{"formula": "TaAl2LiN4", "sg": "Pmn21", "xc": "DFT-r2SCAN", "enthalpy of formation [eV per atom]": -1.36}
{"formula": "Ni2SiO4", "sg": "Fd-3m", "xc": "r2SCAN+U", "volume per atom [Å³/atom]": 9.3, "measured": "volume 9.30 Å³/atom (293 K, diffraction)"}
{"formula": "BeNiYB", "sg": "Cmcm", "xc": "DFT-r2SCAN", "mass density [g/cm^3]": 5.46, "E_hull (compound itself excluded from the hull) [meV per atom]": 107, "cohesive energy of the solid [eV per atom]": 5.06, "density of states at the Fermi level [per eV per atom]": 0.52}
{"formula": "1T-RhTe2", "xc": "r2SCAN+rVV10", "K_0 [GPa]": 60}
{"formula": "FePdP6", "sg": "C2/m", "xc": "DFT-r2SCAN", "shear modulus μ [GPa]": 108, "elastic modulus [GPa]": 261}
{"formula": "Sc2ZnB6", "sg": "Pbam", "xc": "DFT-PBEsol", "electrical resistivity of a square nanowire 8 nm wide at room temperature [μΩ-cm]": 17.2}
{"formula": "Ti2AgGdO6", "sg": "Pmc21", "xc": "DFT-HSE06", "calculated band gap [eV]": 3.72}
{"formula": "BeMgTeS", "sg": "R3m", "case": "temperature: 300, mass of: S, mass: 127.6", "xc": "Boltzmann equation in r2SCAN+rVV10, with S's mass set to 127.6", "orientation-averaged phonon thermal conductivity at room temperature from the Boltzmann transport equation using r²SCAN and a modified mass for one element [W/m·K]": 30.37, "r2SCAN Boltzmann-transport lattice thermal conductivity κ_l along the best-conducting direction at room temperature after mass substitution on one element [W/m·K]": 34.31, "r2SCAN BTE phonon thermal conductivity κ_ph in the direction of poorest heat conduction at room temperature, with one element assigned a different mass [W/m·K]": 22.49, "κ_L,max/κ_L,min at room temperature (r²SCAN, BTE, mass of one element modified)": 1.53, "isotopically pure average lattice thermal conductivity at room temperature (r2SCAN, BTE, one element's mass changed) [W/m·K]": 34.55, "mean relative phonon linewidth at room temperature (BTE, r2SCAN, one element's mass changed) [%]": 0.44}